| crystal | space group | system | method | volume per atom [A^3/atom] | experiment |
|---|---|---|---|---|---|
| YFe2Al2 | I4/mmm | antiferromagnetic order between adjacent (110) planes | DFT (PBEsol) | 15.9 | - |
| C13H6Cl2N3O2 | P21/c | biaxially strained by -1.5% in the (001) plane | r2SCAN+D3(BJ) | 11.6 | unstrained C13H6Cl2N3O2 (P21/c): volume = 12.42 Å³/atom (293 K, diffraction) |
| Zn7STe6 | R-3m | - | PET-OMAD-S (machine-learned potential) | 21.6 | - |
| V5Al4 | I4/mmm | - | MACE-MPA-0 (machine-learned potential) | 14.1 | - |